Calculated properties

* Be<sub>4</sub>Si<sub>2</sub>O<sub>9</sub>H<sub>2</sub> in Cmc2<sub>1</sub>, No. 36: BEEF-vdW calculated smallest direct gap 6.12 eV
* beta-ruthenium tetraphosphide: MS2 calculated smallest direct gap 1.80 eV; vs expt.: band gap 0.64 eV (h, triclinic, powder, 400 to 550 K, thermal gap, twice the resistivity activation energy, resistivity vs temperature)
* zircon gadolinium orthovanadate: HSE06 calculated smallest direct gap 4.62 eV
* Ag8SnSe6 in Pmn21: SCAN (remark: it relaxed far from the starting structure) calculated smallest direct gap 0.29 eV; vs expt.: optical gap 0.83 eV (β', 295 K, absorption edge)
* CdCl2-type NiI2 in R-3m: PBE0 calculated smallest direct gap 3.26 eV; vs expt.: NiI2 (P-3m1): band gap 1.65 eV (film, 1 layer, 5 K, scanning tunnelling spectroscopy)
* cubic BZO in Pm-3m, No. 221, using the r²SCAN-relaxed structure: G0W0@PBE calculated smallest direct gap 5.30 eV; vs expt.: smallest direct gap 4.89 eV (cubic perovskite, UV-visible transmittance)
* YCsTe<sub>3</sub>O<sub>8</sub> in R-3, No. 148: r2SCANh calculated smallest direct gap 4.66 eV
* GaGd<sub>4</sub>SbS<sub>9</sub> in Aea2, No. 41: PBE calculated smallest direct gap 1.54 eV; vs expt.: band gap 2.41 eV (orthorhombic)
* Sm4GaSbS9 in Aea2, on the r2SCAN structure: CAM-B3LYP (remark: 4f levels left out) calculated smallest direct gap 5.92 eV; vs expt.: band gap 2.23 eV (orthorhombic)
* calcium zinc oxysulfide in P6<sub>3</sub>mc, No. 186, using the r²SCAN-relaxed structure: HISS calculated smallest direct gap 4.65 eV; vs expt.: optical gap 4.5 eV (the peak of the host exciton's band, not its onset, at 10 K, by luminescence excitation spectroscopy, on a powder)
* Magnéli phase tetratitanium heptaoxide: HSE06 calculated smallest direct gap 1.47 eV
* BaTe<sub>4</sub>O<sub>9</sub> in C2/c, No. 15: PBEsol calculated smallest direct gap 3.08 eV